compound; symmetry; method; result; measured
Ni3Rh7; C2/m; r2SCAN; "Ni 3d contribution to N(E_F) in states per eV per Ni atom 0.84; Rh 4d contribution to N(E_F) in states per eV per Rh atom 1.10"; -
Rb3Y2PaS6; #12; r²SCAN+rVV10; "electric field gradient (EFG) V_zz at yttrium nuclei 1.75 ×10²¹ V/m²; EFG asymmetry parameter η at the Y site 0.01"; -
ScZrPdZn; #99; r2SCAN; "reflectance at a wavelength of 450 nm 43 %; reflectance at a wavelength of 550 nm 52 %; reflectance at a wavelength of 633 nm 58 %; reflectance at a wavelength of 650 nm 58 %"; -
C10H7F2N3O; P-1; r²SCAN+rVV10; "elastic constant C45 1.5 GPa; elastic constant C46 -2.5 GPa; elastic constant C56 -1.2 GPa"; -
Li3CrF6; C2/c; r²SCAN+U; "Cr 3d electron count per atom (filled states) 3.9; mean energy of the filled chromium 3d states measured from the valence band edge -2.08 eV; F 2p electron count per atom (filled states) 5.7; mean energy of the filled fluorine 2p states measured from the valence band edge -3.69 eV"; -
Fe2RhPd; #123; r2SCAN; average volume per atom 14 Å^3/atom; -
MgPtZn3; #11; r2SCAN; formation energy per atom -0.4 eV per atom; -
TaRuAs; Pnma; r2SCAN; "mean Bader atomic volume of tantalum 14.1 Å^3; mean Bader atomic volume of ruthenium 15.8 Å^3; mean Bader atomic volume of arsenic 15.6 Å^3"; -
SnP2Se6; #146; r²SCAN+rVV10; "average Bader charge of Sn 1.33 e; average Bader charge of P 0.41 e; average Bader charge of Se -0.36 e"; -
Er4PdGa12; #229; r2SCAN; "C_abs/V of a small sphere in water (400–700 nm) 11 μm²/μm³; C_abs/V of a small sphere in water (700–1350 nm) 3.5 μm²/μm³"; -
RbMn2Br6; #12; r²SCAN+U+rVV10 shifted to the HSE06 gap; "static index of refraction (electronic only) 2.37; high-frequency dielectric constant ε_∞ 5.62; index of refraction at 589 nm 1.94; birefringence in the long-wavelength limit 1.199; birefringence value (Δn) at λ = 589 nm 0.595; direct absorption onset at α = 1 μm⁻¹ 0.74 eV"; -
Ti6MoBi2; #189; r2SCAN; "Bi 6p electron count per atom (filled states) 3.8; DOS-weighted average of E − E_F over occupied Bi 6p states -3.76 eV"; -
Sc3CuSi2; #62; r2SCAN; "width of the hyperbolic region 0.00 eV; ⟨ε_2^inter⟩ (800–2500 nm) 29"; -
Sc3MgN; C2/m; r2SCAN; "Sc 3d electron count per atom (filled states) 1.8; DOS-weighted average of E − E_F over occupied Sc 3d states -1.57 eV; N 2p electron count per atom (filled states) 4.2; DOS-weighted average of E − E_F over occupied N 2p states -4.32 eV"; -
LaIr2Ge2; #129; r2SCAN; "La 5d electron count per atom (filled states) 2.1; DOS-weighted average of E − E_F over occupied La 5d states -2.90 eV; La 4f electron count per atom (filled states) 0.2; DOS-weighted average of E − E_F over occupied La 4f states -1.97 eV; Ir 5d electron count per atom (filled states) 8.1; DOS-weighted average of E − E_F over occupied Ir 5d states -2.95 eV"; -
GdPt2Sn; #194; r2SCAN; net magnetization 1.8 Bohr magnetons per atom; -
Y3Sc3IrTe2; #189; r2SCAN; ρ 6.37 g/cm^3; -
Cs3Cd2Cl4F3; #44; r²SCAN+rVV10; "F 2p electron count per atom (filled states) 5.8; mean energy of the filled fluorine 2p states measured from the valence band edge -1.68 eV"; -
Sr2RuRhSi2; #115; r2SCAN; "Ru NQCC (absolute value) 51.4 MHz; highest zero-field quadrupole resonance frequency of the Ru nuclei 15.4 MHz; electric field gradient (EFG) V_zz at rhodium nuclei 5.52 ×10²¹ V/m²; EFG asymmetry parameter η at the Rh site 0.00; electric field gradient (EFG) V_zz at silicon nuclei 1.69 ×10²¹ V/m²; EFG asymmetry parameter η at the Si site 0.87"; -
WPd8; #139; r2SCAN; "C_abs/V of a small sphere in water (400–700 nm) 8.8 μm²/μm³; C_abs/V of a small sphere in water (700–1350 nm) 2.7 μm²/μm³"; -
Sr2Ag6P5; #139; r2SCAN; resistivity × MFP, worst axis 44.7 ×10⁻¹⁶ Ω m²; -
K2FeO3; #15; r²SCAN+U shifted to the HSE06 gap; "static index of refraction (electronic only) 1.99; high-frequency dielectric constant ε_∞ 3.97; index of refraction at 589 nm 2.22; birefringence in the long-wavelength limit 0.341; birefringence value (Δn) at λ = 589 nm 0.521; direct absorption onset at α = 1 μm⁻¹ 2.25 eV"; -
RbSnH; #11; r²SCAN+rVV10; "electron effective mass parallel to the layers 0.15 m_e; density of states effective mass for electrons 0.57 m_e; N_C (300 K) 1.1e+19 per cm³; energy separation to the next conduction band 1.07 eV; effective hole mass 1.0 m_e; hole effective mass parallel to the layers 2.4 m_e"; -
Ba3(BO3)As; #194; r2SCAN; "m_e* (∥ ab) 1.8 m_e; effective mass of electrons along the crystallographic c axis 0.61 m_e"; -
Cs8Au5At; #82; r2SCAN; DOS at E_F with SOC 0.86 per eV per atom; -
K2Mn2O3; #14; r²SCAN+U; "elastic constant C44 36.2 GPa; elastic constant C55 14.7 GPa; elastic constant C66 29.1 GPa; elastic constant C15 2.6 GPa; elastic constant C25 -4.0 GPa; elastic constant C35 11.4 GPa"; -
FeRh6Pd; #123; r2SCAN; calculated bandgap 0.0 eV; -
LiCu3O2; #72; HSE06; calculated bandgap 1.9 eV; -
Ba2Ir3O10; #12; r2SCAN; elastic constant C46 -0.9 GPa; -
cristobalite-type BPO4; I-4; r²SCAN shifted to the HSE06 gap; "static index of refraction (electronic only) 1.58; high-frequency dielectric constant ε_∞ 2.48; index of refraction at 589 nm 1.58; birefringence in the long-wavelength limit 0.012; birefringence value (Δn) at λ = 589 nm 0.013; reciprocal dispersive power 100"; refractive index = 1.597 (high-cristobalite type, at 589 nm, mean index), electronic permittivity = 2.7 (tetragonal I-4, single crystal, in the basal plane, 300 K, FTIR reflectivity), size of the birefringence = 0.0052 (at 1014 nm)
RbKBeH4; #63; r2SCAN; "energy above the convex hull 40 meV atom⁻¹; cohesion energy 2.44 eV per atom; ρ 1.96 g/cm^3"; -
SrWO4; P4/nbm; HSE06; "calculated smallest direct band-gap energy E_g,dir 5.36 eV; calculated band gap including spin-orbit coupling 5.34 eV; calculated direct band gap with SOC 5.34 eV"; -